- LiSi$_{3}$As$_{3}$ (Cmc2$_{1}$): r2SCAN+rVV10 magnetic moment 0.00 μB per atom
- α-GeSe (Pnma), (100) surface: r2SCAN+D4 ionization potential (IP) 5.01 eV [observed: ionisation energy 5.12 eV (orthorhombic layered, (100) face, UPS)]
- alpha-Mo$_{2}$ZrO$_{8}$: r2SCAN+rVV10 mean atomic volume 15.3 Å^3/atom [observed: Mo2ZrO8 (C2/c): volume 13.00 Å³/atom (diffraction)]
- ordered Hg$_{0.75}$Zn$_{0.25}$S (I$\bar{4}$2m), temperature: 600, bands: hse06, carriers: electrons, doping: 19: AMSET without the carriers' screening of phonons (r2SCAN's bands fitted to HSE06's, with spin-orbit coupling) AMSET thermopower at n = 10¹⁹ cm⁻³ and T = 600 K -132 μV/K, AMSET-calculated power factor (PF) at 600 K, maximised over electron concentration 3.0 μW/(cm K²), peak n-type thermoelectric power factor S²σ at 600 K along the most favorable axis, from AMSET 3.1 μW/(cm K²), ratio of the maximum n-type power factor along the best axis to the worst-axis power factor at the same carrier concentration (AMSET, 600 K) 1.1, peak dimensionless figure of merit for electron carriers at 600 K with an assumed phonon thermal conductivity κ$_{ph}$ 0.16
- ScLaTe$_{6}$ (Pmmn): r2SCAN+rVV10 G 22 GPa, Young's modulus of elasticity 58 GPa
- Nb$_{4}$CN$_{3}$ (P3m1): GGA-PBEsol density 8.32 g/cm³, E$_{compound}$ − E$_{competing}$ phases 101 meV atom⁻¹, N(E$_{F}$) 0.40 per eV per atom
- Sn$_{4}$Cu$_{4}$HfLu$_{3}$ (P$\bar{4}$3m): r2SCAN meta-GGA G 62 GPa, Young's modulus of elasticity 152 GPa
- BiRbO$_{3}$ (Fd$\bar{3}$m): r2SCAN meta-GGA magnetic moment 0.00 μB per atom
- BeSi$_{3}$B$_{21}$As$_{3}$ (P1): MPB, on r2SCAN+rVV10 with the gap of HSE06 (remark: the shortest wavelength that was tried) shortest wavelength with anomalous dispersion in a waveguide 608 nm
- Nb$_{7}$Zr (R$\bar{3}$m): r2SCAN meta-GGA mean atomic volume 18.6 Å^3/atom
- NbTlO$_{2}$F$_{2}$ (Amm2): HSE06 hybrid DFT calculated smallest valence-to-conduction band separation at the same k-point 5.00 eV
- V$_{2}$HfO$_{6}$ (C2/m): r2SCAN+U thermal-conductivity-weighted median phonon mean free path Λ$_{50}$ at 300 K (Boltzmann transport, r2SCAN with Hubbard U) 36.7 nm, relative weight of four-phonon processes in the scattering of heat-conducting phonons at 300 K (r2SCAN+U Boltzmann transport) 8.9 %
- ZrSrTe$_{2}$ (P6$_{3}$/mmc): r2SCAN+rVV10 compression modulus 61 GPa
- 2H-NbLiS$_{2}$: r2SCAN meta-GGA density 4.29 g/cm³, E$_{compound}$ − E$_{competing}$ phases -61 meV atom⁻¹, atomisation energy per atom 4.98 eV atom⁻¹
- Fe$_{9}$Ta$_{7}$Sb$_{8}$ (F$\bar{4}$3m): r2SCAN meta-GGA ΔE$_{f}$ -0.11 eV atom⁻¹
- PbS$_{5}$ (P2$_{1}$/m): HSE06 hybrid DFT calculated smallest valence-to-conduction band separation at the same k-point 0.78 eV